Relaxed structures from a DFT study of vanadium (V, which isn't a vacancy) on Ge's site in GeO2 (P42/mnm)

They can include metastable forms and reference structures, such as a clean host or a free molecule. Learned potentials proposed many of the starting structures, and made any amorphous part.

A periodic cell (Ge77O156V, atomic moments summing to 0.9 μB), relaxed in r2SCAN with forces of up to 0.10 eV/Å left:
234
Lattice="0 13.235 2.8701 -13.235 0 2.8701 8.8233 4.4117 11.4803" pbc="T T T"
V 0 0 0
O -5.27 0.857 1.436
Ge -2.204 2.205 1.442
O -0.857 5.27 1.436
O -0.863 0.863 1.463
O -7.478 1.348 2.87
O -11.882 1.353 2.87
O -3.071 1.35 2.876
O 1.351 1.351 2.868
O -10.164 3.072 2.87
O -5.759 3.064 2.87
O -1.351 3.071 2.876
Ge -8.819 4.415 2.87
Ge -4.411 4.411 2.87
Ge -0.002 4.412 2.873
O -7.475 5.76 2.87
O -3.064 5.76 2.87
O 1.347 5.758 2.869
O -5.76 7.475 2.87
O -1.348 7.479 2.87
Ge -4.416 8.819 2.87
Ge 0.003 8.825 2.87
O -3.071 10.163 2.87
O -1.353 11.882 2.87
O -9.684 0.857 4.305
Ge -11.021 2.214 4.306
Ge -6.617 2.206 4.305
Ge -2.206 2.206 4.307
Ge 2.206 2.205 4.306
O -12.378 3.55 4.305
O -7.964 3.554 4.306
O -3.554 3.554 4.305
O 0.86 3.554 4.306
O -9.681 5.271 4.305
O -5.271 5.271 4.303
O -0.858 5.273 4.307
Ge -11.029 6.618 4.305
Ge -6.619 6.618 4.305
Ge -2.205 6.618 4.305
Ge 2.205 6.618 4.306
O -7.966 7.965 4.306
O -3.554 7.964 4.306
O 0.857 7.965 4.305
O -9.683 9.682 4.305
O -5.271 9.681 4.306
O -0.857 9.685 4.305
Ge -6.618 11.029 4.305
Ge -2.214 11.021 4.307
O -3.551 12.378 4.306
O 0.864 12.372 4.333
O -10.168 3.067 5.741
O -5.76 3.064 5.74
O -1.348 3.065 5.741
O 3.065 3.064 5.74
Ge -8.821 4.414 5.741
Ge -4.412 4.412 5.738
Ge 0 4.412 5.74
O -7.476 5.76 5.74
O -3.064 5.76 5.739
O 1.347 5.759 5.74
O -10.173 7.477 5.74
O -5.761 7.476 5.74
O -1.348 7.478 5.739
O 3.064 7.476 5.74
Ge -8.825 8.825 5.741
Ge -4.415 8.821 5.741
Ge 0.001 8.823 5.742
O -11.889 10.175 5.739
O -7.477 10.172 5.741
O -3.067 10.168 5.742
O 1.35 10.164 5.745
O -10.176 11.889 5.739
O -5.759 11.888 5.74
O -1.351 11.884 5.738
Ge -8.824 13.232 5.74
Ge -4.412 13.237 5.743
Ge 0.001 13.235 5.754
Ge -6.618 2.206 7.175
Ge -2.206 2.206 7.175
O -7.965 3.554 7.175
O -3.553 3.553 7.171
O 0.86 3.554 7.175
O 5.269 3.552 7.174
O -9.682 5.271 7.175
O -5.271 5.271 7.17
O -0.858 5.271 7.175
O 3.551 5.269 7.173
Ge -6.618 6.618 7.175
Ge -2.205 6.618 7.174
Ge 2.206 6.617 7.175
O -7.966 7.966 7.175
O -3.554 7.965 7.175
O 0.857 7.963 7.177
O -9.683 9.683 7.176
O -5.271 9.682 7.175
O -0.859 9.681 7.176
O 3.553 9.682 7.177
Ge -11.03 11.03 7.181
Ge -6.618 11.03 7.176
Ge -2.205 11.03 7.177
Ge 2.205 11.029 7.176
O -7.965 12.378 7.175
O -3.554 12.375 7.176
O 0.858 12.377 7.187
O -5.273 14.093 7.177
O -0.858 14.093 7.187
O -5.76 3.064 8.609
O -1.346 3.064 8.609
O 3.067 3.063 8.611
Ge -8.823 4.413 8.61
Ge -4.411 4.412 8.602
Ge 0 4.411 8.609
Ge 4.411 4.413 8.608
O -7.477 5.76 8.609
O -3.063 5.76 8.608
O 1.348 5.759 8.61
O 5.752 5.762 8.605
O -5.76 7.477 8.608
O -1.347 7.476 8.611
O 3.065 7.476 8.61
Ge -8.824 8.824 8.611
Ge -4.413 8.823 8.61
Ge 0.001 8.823 8.611
Ge 4.413 8.823 8.61
O -7.477 10.171 8.61
O -3.064 10.17 8.61
O 1.348 10.17 8.612
O -10.164 11.885 8.616
O -5.759 11.888 8.61
O -1.348 11.887 8.613
O 3.065 11.886 8.612
Ge -8.823 13.233 8.613
Ge -4.412 13.235 8.611
Ge 0 13.235 8.618
Ge 4.411 13.234 8.611
O -7.478 14.583 8.61
O -3.065 14.583 8.612
O 1.348 14.583 8.612
O -3.554 3.554 10.034
O 0.861 3.554 10.043
O -5.27 5.27 10.033
O -0.858 5.271 10.044
O 3.554 5.269 10.045
Ge -6.617 6.617 10.044
Ge -2.207 6.617 10.044
Ge 2.206 6.617 10.044
Ge 6.618 6.617 10.04
O -7.965 7.965 10.043
O -3.552 7.965 10.044
O 0.859 7.964 10.046
O 5.271 7.964 10.045
O -5.269 9.684 10.043
O -0.858 9.682 10.046
O 3.554 9.681 10.046
Ge -6.617 11.029 10.045
Ge -2.206 11.028 10.046
Ge 2.207 11.029 10.046
O -7.963 12.377 10.047
O -3.554 12.375 10.046
O 5.27 12.376 10.046
O -9.681 14.094 10.046
O -5.271 14.093 10.046
O -0.858 14.094 10.05
O 3.553 14.093 10.046
Ge 2.206 15.441 10.046
O 0.859 12.376 10.05
Ge -4.412 4.412 11.467
Ge 0 4.41 11.477
Ge 4.413 4.414 11.481
O -3.061 5.762 11.482
O 1.347 5.759 11.481
O 5.764 5.758 11.481
O -5.762 7.483 11.475
O -1.344 7.479 11.479
O 3.065 7.474 11.48
O 7.477 7.471 11.481
Ge -4.413 8.824 11.478
Ge 0.003 8.826 11.48
Ge 4.414 8.822 11.48
O -7.475 10.171 11.48
O -3.064 10.168 11.481
O 1.349 10.171 11.481
O 5.761 10.17 11.48
O -5.759 11.887 11.48
O -1.348 11.886 11.481
O 3.065 11.886 11.481
Ge -4.412 13.235 11.48
Ge 0 13.234 11.483
Ge 4.41 13.232 11.48
O -7.477 14.582 11.481
O -3.064 14.582 11.479
O 1.348 14.582 11.48
O 5.757 14.579 11.48
O -5.276 5.275 12.887
O -0.86 5.269 12.915
Ge -2.198 6.625 12.914
Ge 2.207 6.618 12.915
O -3.554 7.962 12.916
O 0.86 7.965 12.915
O 5.271 7.964 12.916
O -5.269 9.681 12.915
O -0.857 9.682 12.915
O 3.554 9.681 12.914
Ge -6.617 11.029 12.915
Ge -2.206 11.029 12.916
Ge 2.207 11.029 12.915
Ge 6.618 11.029 12.915
O -3.554 12.374 12.914
O 0.859 12.376 12.917
O 5.269 12.375 12.915
O -5.271 14.093 12.915
O -0.858 14.093 12.915
O 3.552 14.092 12.915
O 7.967 14.096 12.915
Ge -6.618 15.441 12.915
Ge -2.206 15.441 12.914
Ge 2.206 15.441 12.916
Ge 6.61 15.433 12.914
O 5.272 16.789 12.916
Ge -4.41 13.235 14.348
O -3.061 14.575 14.344
O -1.34 16.296 14.344
Ge -4.415 8.822 14.351
O -3.064 10.168 14.351
O -5.759 11.888 14.351
O -1.348 11.887 14.351
Ge -0.001 13.235 14.351
O 1.348 14.582 14.351
O -5.763 16.296 14.352
O 3.066 16.299 14.351
O -3.554 12.377 15.785
Ge -2.207 15.442 15.778
O -3.549 16.783 15.757
O 0.859 16.789 15.785

A periodic cell (Ge31O64V, charge +1), relaxed in HSE06 with forces of up to 0.23 eV/Å left:
96
Lattice="0 8.8233 -5.7402 8.8233 0 -5.7402 -8.8233 0 -5.7402" pbc="T T T"
O 0.845 7.977 -15.828
O -1.342 7.484 -14.367
O 0.852 3.553 -12.914
O -0.851 5.272 -12.919
Ge -2.204 6.621 -12.913
Ge 2.206 6.617 -12.918
O -3.553 7.973 -12.919
O 0.854 7.969 -12.917
O 5.27 7.973 -12.914
O -1.36 3.066 -11.482
Ge 0.002 4.419 -11.482
O -3.06 5.764 -11.481
O 1.354 5.765 -11.481
O -5.76 7.465 -11.482
O -1.349 7.476 -11.482
O 3.058 7.47 -11.481
Ge 4.404 8.822 -11.481
O -0.847 0.848 -10.088
Ge -2.203 6.622 -10.051
Ge -2.236 2.236 -10.048
Ge 2.216 2.218 -10.045
O -3.565 3.565 -10.044
O 0.851 3.551 -10.049
O 5.264 3.559 -10.046
O -5.259 5.26 -10.045
O -0.852 5.271 -10.044
O 3.558 5.266 -10.046
Ge -6.587 6.588 -10.047
Ge 2.206 6.617 -10.044
Ge 6.607 6.608 -10.045
O -3.554 7.973 -10.044
O 0.854 7.969 -10.046
O 5.271 7.973 -10.049
Ge -0.001 0.002 -8.587
O 1.341 1.341 -8.627
O 5.768 1.35 -8.604
O -3.055 1.35 -8.619
O -5.769 3.057 -8.614
O -1.351 3.055 -8.619
O 3.054 3.056 -8.61
O 7.474 3.056 -8.605
Ge -4.412 4.413 -8.605
Ge -0.001 4.412 -8.612
Ge 4.411 4.413 -8.618
O -7.474 5.77 -8.619
O -3.056 5.769 -8.614
O 1.348 5.769 -8.604
O 5.768 5.769 -8.609
O -5.77 7.475 -8.618
O -1.342 7.484 -8.597
O 3.054 7.476 -8.605
O -5.272 0.853 -7.174
O -0.856 0.857 -7.176
O 3.553 0.852 -7.18
Ge -6.608 2.217 -7.179
Ge -2.208 2.208 -7.178
Ge 2.203 2.204 -7.173
Ge 6.589 2.235 -7.176
O -3.56 3.559 -7.177
O 0.85 3.553 -7.18
O 5.259 3.564 -7.18
O -5.266 5.266 -7.178
O -0.852 5.273 -7.174
O 3.564 5.261 -7.179
Ge -2.217 6.609 -7.179
Ge 2.235 6.589 -7.177
O 0.845 7.978 -7.136
V -8.821 0.001 -5.74
Ge -4.405 0.003 -5.742
Ge 0 0.001 -5.74
O -7.483 1.341 -5.742
O 1.348 1.349 -5.742
O -3.059 1.356 -5.741
O 5.758 1.36 -5.742
O -5.764 3.061 -5.742
O -1.356 3.06 -5.741
O 3.059 3.061 -5.741
Ge -4.412 4.413 -5.741
Ge -0.003 4.406 -5.742
Ge 4.412 4.412 -5.743
O -3.06 5.764 -5.742
O 1.36 5.76 -5.742
O -1.342 7.483 -5.742
O -5.273 0.853 -4.31
O -0.856 0.857 -4.307
O 3.553 0.853 -4.304
Ge -2.208 2.208 -4.304
Ge 2.202 2.204 -4.31
O 0.85 3.554 -4.304
O -0.852 5.273 -4.31
Ge -4.412 0.001 -2.872
Ge -0.002 0.002 -2.894
Ge 4.411 0.001 -2.871
O 1.341 1.342 -2.856
Ge -0.001 4.413 -2.871
O -0.847 0.848 -1.397

A periodic cell (Ge31O64V, net moment 1 μB), relaxed in HSE06 with forces of up to 0.15 eV/Å left:
96
Lattice="0 8.8233 -5.7402 8.8233 0 -5.7402 -8.8233 0 -5.7402" pbc="T T T"
O 0.858 7.965 -15.759
O -1.356 7.469 -14.352
O 0.851 3.553 -12.916
O -0.855 5.266 -12.916
Ge -2.207 6.619 -12.915
Ge 2.206 6.618 -12.916
O -3.56 7.97 -12.916
O 0.853 7.97 -12.91
O 5.271 7.973 -12.916
O -1.352 3.056 -11.482
Ge -0.002 4.41 -11.482
O -3.061 5.763 -11.481
O 1.354 5.761 -11.481
O -5.769 7.473 -11.482
O -1.353 7.472 -11.482
O 3.062 7.47 -11.482
O 0.853 7.97 -10.053
O -0.86 0.86 -10.019
Ge -2.205 2.206 -10.041
Ge 2.211 2.212 -10.047
O -3.558 3.558 -10.047
O 0.85 3.552 -10.048
O 5.264 3.559 -10.047
O -5.267 5.267 -10.047
O -0.855 5.266 -10.048
O 3.558 5.266 -10.047
Ge -6.619 6.62 -10.04
Ge -2.206 6.619 -10.049
Ge 2.206 6.618 -10.046
Ge 6.611 6.613 -10.047
O -3.56 7.97 -10.047
O 5.271 7.973 -10.048
Ge -0.001 0.001 -8.601
O -3.068 1.357 -8.607
O 1.355 1.356 -8.612
O 5.754 1.356 -8.617
O -5.763 3.062 -8.612
O -1.356 3.069 -8.606
O 3.059 3.062 -8.612
O 7.468 3.07 -8.617
Ge -4.412 4.413 -8.612
Ge -0.001 4.412 -8.612
Ge 4.411 4.413 -8.611
O -7.468 5.756 -8.607
O -3.061 5.764 -8.612
O 1.355 5.756 -8.617
O 5.762 5.764 -8.611
O -5.756 7.469 -8.606
O -1.355 7.469 -8.612
O 3.068 7.47 -8.617
O -5.272 0.852 -7.176
O -0.855 0.855 -7.17
O 3.558 0.855 -7.176
Ge -6.613 2.212 -7.176
Ge -2.207 2.207 -7.176
Ge 2.205 2.207 -7.175
Ge 6.618 2.205 -7.184
O -3.559 3.559 -7.176
O 0.853 3.56 -7.176
O 5.266 3.558 -7.176
O -5.265 5.266 -7.176
O -0.851 5.273 -7.176
O 3.556 5.268 -7.177
Ge -2.212 6.613 -7.177
Ge 2.204 6.62 -7.184
O 0.859 7.965 -7.204
Ge -4.415 0 -5.742
Ge -0.001 0.001 -5.742
Ge 4.413 0.002 -5.742
O -7.473 1.352 -5.742
O -3.063 1.355 -5.741
O 1.352 1.354 -5.742
O 5.767 1.353 -5.742
O -5.76 3.065 -5.742
O -1.355 3.064 -5.741
O 3.06 3.062 -5.741
Ge -4.412 4.413 -5.742
Ge 0.001 4.415 -5.742
Ge 4.411 4.413 -5.742
O -3.064 5.76 -5.742
O 1.351 5.769 -5.742
O -1.352 7.473 -5.742
O -5.272 0.852 -4.308
O -0.855 0.855 -4.313
O 3.558 0.855 -4.308
Ge -2.207 2.207 -4.306
Ge 2.205 2.206 -4.308
O 0.854 3.56 -4.307
O -0.852 5.273 -4.308
Ge -4.412 0.001 -2.872
Ge -0.001 0.001 -2.882
Ge 4.411 0.001 -2.872
O 1.354 1.356 -2.871
Ge 0 4.413 -2.872
O -0.86 0.861 -1.464
V 0 0.001 -0.002

A periodic cell (Ge31O64V, charge -1, net moment 2 μB), relaxed in HSE06 with forces of up to 0.15 eV/Å left:
96
Lattice="0 8.8233 -5.7402 8.8233 0 -5.7402 -8.8233 0 -5.7402" pbc="T T T"
O 0.88 7.943 -15.7
O -1.364 7.461 -14.346
O 0.848 3.557 -12.917
O -0.856 5.266 -12.915
Ge -2.207 6.618 -12.916
Ge 2.206 6.618 -12.915
O -3.56 7.968 -12.915
O 0.855 7.969 -12.903
O 5.266 7.976 -12.917
O -1.353 3.056 -11.482
Ge -0.006 4.405 -11.481
O -3.062 5.763 -11.481
O 1.354 5.758 -11.482
O -5.77 7.472 -11.482
O -1.356 7.47 -11.482
O 3.065 7.47 -11.481
Ge -4.42 8.818 -11.481
Ge 2.209 2.211 -10.054
Ge 6.613 6.614 -10.056
O 0.855 7.969 -10.06
O -0.881 0.882 -9.96
Ge -2.188 2.189 -10.032
O -3.555 3.555 -10.049
O 0.848 3.557 -10.046
O 5.264 3.56 -10.045
O -5.27 5.271 -10.049
O -0.857 5.265 -10.049
O 3.558 5.266 -10.045
Ge -6.636 6.637 -10.032
Ge -2.207 6.618 -10.047
Ge 2.206 6.618 -10.047
O -3.56 7.968 -10.048
O 5.267 7.976 -10.046
Ge 0 0.001 -8.611
O -3.086 1.366 -8.596
O 1.362 1.364 -8.605
O 5.737 1.366 -8.627
O -5.761 3.064 -8.611
O -1.366 3.086 -8.596
O 3.062 3.064 -8.612
O 7.458 3.087 -8.627
Ge -4.412 4.413 -8.616
Ge -0.001 4.413 -8.612
Ge 4.411 4.413 -8.608
O -7.459 5.739 -8.596
O 1.364 5.738 -8.627
O -3.063 5.762 -8.611
O 5.761 5.762 -8.613
O -5.739 7.459 -8.596
O -1.363 7.462 -8.618
O 3.085 7.46 -8.627
O 0.88 7.943 -7.263
O -5.267 0.85 -7.177
O -0.856 0.856 -7.163
O 3.559 0.857 -7.175
Ge -6.614 2.211 -7.169
Ge -2.207 2.208 -7.175
Ge 2.206 2.208 -7.176
Ge 6.635 2.189 -7.192
O -3.56 3.559 -7.178
O 0.855 3.56 -7.175
O 5.269 3.555 -7.175
O -5.265 5.265 -7.178
O -0.849 5.268 -7.177
O 3.553 5.271 -7.175
Ge -2.21 6.615 -7.169
Ge 2.187 6.636 -7.193
Ge 0 0.001 -5.741
Ge 4.418 0.007 -5.742
O -7.437 1.388 -5.742
O -3.066 1.356 -5.741
O 1.354 1.355 -5.742
O 5.768 1.353 -5.742
O -5.745 3.08 -5.742
O -1.356 3.067 -5.741
O 3.061 3.063 -5.741
Ge -4.412 4.413 -5.742
Ge 0.005 4.42 -5.742
Ge 4.411 4.413 -5.742
O -3.08 5.745 -5.742
O 1.352 5.77 -5.742
O -1.387 7.438 -5.742
O -5.268 0.85 -4.306
O -0.856 0.857 -4.321
O 3.559 0.858 -4.309
Ge -2.207 2.207 -4.307
Ge 2.206 2.207 -4.307
O 0.855 3.56 -4.309
O -0.849 5.268 -4.306
Ge -4.412 0.001 -2.872
Ge -0.001 0.001 -2.872
Ge 4.411 0.001 -2.872
O 1.362 1.364 -2.877
Ge 0 4.413 -2.872
O -0.881 0.882 -1.524
V -0.001 0.001 -0.002

A periodic cell (Ge31O64V, charge +1), relaxed in DD-RSH-CAM:
96
Lattice="0 8.8233 -5.7402 8.8233 0 -5.7402 -8.8233 0 -5.7402" pbc="T T T"
O 0.842 7.981 -15.831
O -1.343 7.482 -14.364
O 0.849 3.557 -12.915
O -0.848 5.268 -12.92
Ge -2.203 6.622 -12.915
Ge 2.206 6.618 -12.917
O -3.557 7.977 -12.919
O 0.851 7.973 -12.918
O 5.266 7.974 -12.914
O -1.366 3.067 -11.482
Ge 0.002 4.419 -11.482
O -3.056 5.768 -11.482
O 1.356 5.768 -11.482
O -5.758 7.459 -11.481
O -1.353 7.472 -11.482
O 3.055 7.468 -11.482
Ge 4.405 8.822 -11.482
O -0.844 0.844 -10.091
Ge -2.24 2.24 -10.051
Ge -6.584 6.584 -10.051
Ge 2.213 2.215 -10.039
O -3.569 3.569 -10.043
O 0.849 3.557 -10.049
O 5.261 3.562 -10.047
O -5.255 5.256 -10.043
O -0.847 5.268 -10.044
O 3.561 5.263 -10.047
Ge -2.204 6.621 -10.049
Ge 2.206 6.618 -10.047
Ge 6.609 6.611 -10.04
O -3.557 7.977 -10.044
O 0.85 7.973 -10.045
O 5.266 7.974 -10.049
Ge -0.001 0.002 -8.59
O 1.342 1.343 -8.623
O -3.051 1.356 -8.619
O 5.772 1.356 -8.605
O -5.771 3.054 -8.615
O -1.356 3.052 -8.619
O 3.052 3.054 -8.609
O 7.467 3.051 -8.604
Ge -4.412 4.413 -8.603
Ge 0 4.413 -8.612
Ge 4.412 4.413 -8.62
O -7.469 5.774 -8.619
O -3.053 5.771 -8.614
O 1.355 5.774 -8.604
O 5.77 5.772 -8.609
O -5.774 7.47 -8.62
O -1.344 7.482 -8.6
O 3.049 7.469 -8.604
O 3.555 0.849 -7.179
O -5.268 0.851 -7.174
O -0.852 0.853 -7.178
Ge -6.61 2.215 -7.184
Ge -2.208 2.208 -7.176
Ge 2.202 2.204 -7.174
Ge 6.585 2.239 -7.172
O -3.562 3.562 -7.176
O 0.847 3.557 -7.179
O 5.254 3.57 -7.18
O -5.263 5.263 -7.176
O -0.85 5.268 -7.174
O 3.569 5.256 -7.18
Ge -2.214 6.611 -7.183
Ge 2.238 6.585 -7.172
O 0.842 7.982 -7.132
V -8.821 0.001 -5.74
Ge -4.406 0.004 -5.742
Ge -0.001 0.001 -5.741
O -7.481 1.344 -5.742
O -3.057 1.357 -5.742
O 1.352 1.353 -5.741
O 5.757 1.366 -5.741
O -5.773 3.052 -5.742
O -1.357 3.058 -5.742
O 3.055 3.057 -5.742
Ge -4.412 4.413 -5.742
Ge -0.003 4.406 -5.741
Ge 4.412 4.412 -5.742
O -3.052 5.773 -5.742
O 1.365 5.758 -5.741
O -1.344 7.481 -5.742
O 3.556 0.848 -4.304
O -5.268 0.851 -4.309
O -0.852 0.853 -4.305
Ge -2.208 2.208 -4.308
Ge 2.203 2.204 -4.309
O 0.847 3.557 -4.304
O -0.851 5.268 -4.309
Ge -4.412 0.001 -2.871
Ge -0.002 0.002 -2.892
Ge 4.411 0.001 -2.872
O 1.342 1.344 -2.86
Ge -0.001 4.412 -2.872
O -0.844 0.845 -1.394

A periodic cell (Ge31O64V, net moment 1 μB), relaxed in DD-RSH-CAM with forces of up to 0.17 eV/Å left:
96
Lattice="0 8.8233 -5.7402 8.8233 0 -5.7402 -8.8233 0 -5.7402" pbc="T T T"
O 0.856 7.967 -15.757
O -1.359 7.466 -14.35
O 0.848 3.556 -12.916
O -0.851 5.262 -12.916
Ge -2.207 6.618 -12.914
Ge 2.206 6.618 -12.916
O -3.563 7.974 -12.916
O 0.85 7.973 -12.91
O 5.267 7.975 -12.916
O -1.355 3.052 -11.482
Ge -0.002 4.41 -11.482
O -3.058 5.766 -11.481
O 1.357 5.765 -11.481
O -5.773 7.47 -11.482
O -1.357 7.468 -11.482
O 3.058 7.467 -11.482
O 0.85 7.973 -10.053
O -0.857 0.858 -10.016
Ge -2.205 2.205 -10.04
Ge 2.21 2.211 -10.047
O -3.561 3.561 -10.047
O 0.848 3.556 -10.047
O 5.261 3.563 -10.047
O -5.264 5.264 -10.047
O -0.851 5.262 -10.048
O 3.562 5.263 -10.047
Ge -6.619 6.62 -10.04
Ge -2.207 6.618 -10.049
Ge 2.206 6.618 -10.046
Ge 6.612 6.614 -10.046
O -3.563 7.973 -10.048
O 5.268 7.976 -10.047
Ge -0.001 0.001 -8.601
O -3.065 1.36 -8.606
O 1.358 1.36 -8.61
O 5.758 1.359 -8.617
O -5.767 3.058 -8.612
O -1.36 3.066 -8.606
O 3.056 3.058 -8.612
O 7.465 3.066 -8.617
Ge -4.412 4.413 -8.612
Ge -0.001 4.412 -8.612
Ge 4.411 4.413 -8.611
O -7.465 5.76 -8.606
O -3.057 5.767 -8.612
O 1.358 5.759 -8.617
O 5.766 5.767 -8.611
O -5.76 7.466 -8.606
O -1.359 7.466 -8.614
O 3.064 7.466 -8.617
O -5.268 0.85 -7.176
O -0.851 0.852 -7.17
O 3.562 0.852 -7.176
Ge -6.614 2.211 -7.177
Ge -2.207 2.207 -7.176
Ge 2.206 2.207 -7.174
Ge 6.618 2.205 -7.185
O -3.563 3.563 -7.176
O 0.85 3.563 -7.176
O 5.263 3.561 -7.176
O -5.262 5.262 -7.176
O -0.849 5.269 -7.176
O 3.559 5.264 -7.177
Ge -2.211 6.614 -7.177
Ge 2.204 6.62 -7.185
O 0.856 7.967 -7.207
Ge -4.415 0 -5.742
Ge -0.001 0.001 -5.742
Ge 4.414 0.002 -5.742
O -7.471 1.354 -5.742
O -3.06 1.359 -5.741
O 1.356 1.357 -5.742
O 5.771 1.356 -5.742
O -5.764 3.061 -5.742
O -1.358 3.06 -5.741
O 3.057 3.059 -5.741
Ge -4.412 4.413 -5.742
Ge 0 4.415 -5.742
Ge 4.411 4.413 -5.742
O -3.06 5.765 -5.742
O 1.354 5.773 -5.742
O -1.354 7.471 -5.742
O -5.269 0.85 -4.307
O -0.851 0.852 -4.313
O 3.562 0.852 -4.308
Ge -2.207 2.207 -4.306
Ge 2.205 2.207 -4.308
O 0.851 3.564 -4.308
O -0.849 5.269 -4.307
Ge -4.412 0.001 -2.872
Ge -0.001 0.001 -2.882
Ge 4.411 0.001 -2.872
O 1.358 1.359 -2.873
Ge 0 4.413 -2.872
O -0.857 0.858 -1.467
V 0 0.001 -0.002

A periodic cell (Ge31O64V, charge -1, net moment 2 μB), relaxed in DD-RSH-CAM with forces of up to 0.16 eV/Å left:
96
Lattice="0 8.8233 -5.7402 8.8233 0 -5.7402 -8.8233 0 -5.7402" pbc="T T T"
O 0.879 7.944 -15.688
O -1.368 7.457 -14.345
O 0.846 3.562 -12.917
O -0.854 5.261 -12.915
Ge -2.208 6.617 -12.915
Ge 2.207 6.617 -12.915
O -3.564 7.971 -12.915
O 0.852 7.971 -12.9
O 5.262 7.978 -12.917
O -1.355 3.05 -11.482
Ge -0.006 4.405 -11.482
O -3.059 5.766 -11.481
O 1.358 5.761 -11.482
O -5.776 7.47 -11.483
O -1.359 7.466 -11.482
O 3.062 7.466 -11.481
Ge -4.42 8.818 -11.481
Ge 2.211 2.213 -10.054
Ge 6.611 6.612 -10.055
O 0.852 7.971 -10.063
Ge -2.187 2.188 -10.03
O -3.558 3.558 -10.049
O 0.846 3.562 -10.046
O 5.26 3.563 -10.045
O -5.267 5.268 -10.05
O -0.854 5.261 -10.049
O 3.562 5.262 -10.045
Ge -6.637 6.638 -10.03
Ge -2.207 6.618 -10.047
Ge 2.206 6.617 -10.048
O -3.564 7.971 -10.049
O 5.262 7.978 -10.046
O -0.881 0.881 -9.947
Ge 0 0.001 -8.605
O -3.082 1.368 -8.595
O 1.367 1.369 -8.604
O 5.741 1.368 -8.628
O -5.764 3.061 -8.612
O -1.368 3.083 -8.595
O 3.059 3.061 -8.611
O 7.456 3.083 -8.628
Ge -4.412 4.413 -8.617
Ge -0.001 4.413 -8.612
Ge 4.411 4.413 -8.607
O -7.457 5.743 -8.595
O 1.367 5.742 -8.629
O -3.061 5.764 -8.612
O 5.763 5.765 -8.611
O -5.743 7.457 -8.595
O -1.368 7.457 -8.619
O 3.081 7.458 -8.628
O 0.88 7.944 -7.276
O -5.263 0.848 -7.177
O -0.854 0.854 -7.16
O 3.562 0.855 -7.175
Ge -6.612 2.213 -7.17
Ge -2.208 2.208 -7.175
Ge 2.206 2.208 -7.175
Ge 6.636 2.188 -7.194
O -3.563 3.563 -7.179
O 0.853 3.564 -7.175
O 5.266 3.558 -7.174
O -5.262 5.262 -7.179
O -0.847 5.263 -7.178
O 3.556 5.268 -7.175
Ge -2.212 6.613 -7.17
Ge 2.186 6.637 -7.195
Ge 0 0.001 -5.741
Ge 4.419 0.007 -5.742
O -7.426 1.399 -5.742
O -3.063 1.359 -5.741
O 1.357 1.359 -5.742
O 5.774 1.355 -5.742
O -5.746 3.079 -5.742
O -1.359 3.064 -5.741
O 3.058 3.06 -5.741
Ge -4.412 4.413 -5.741
Ge 0.005 4.421 -5.742
Ge 4.411 4.413 -5.742
O -3.079 5.746 -5.742
O 1.354 5.776 -5.741
O -1.398 7.427 -5.742
O -5.263 0.848 -4.306
O -0.853 0.854 -4.323
O 3.563 0.855 -4.309
Ge -2.208 2.208 -4.307
Ge 2.206 2.208 -4.308
O 0.853 3.564 -4.309
O -0.847 5.263 -4.306
Ge -4.412 0.001 -2.872
Ge 0 0.001 -2.878
Ge 4.411 0.001 -2.872
O 1.367 1.368 -2.879
Ge 0 4.413 -2.872
O -0.881 0.882 -1.536
V -0.001 0.002 -0.002
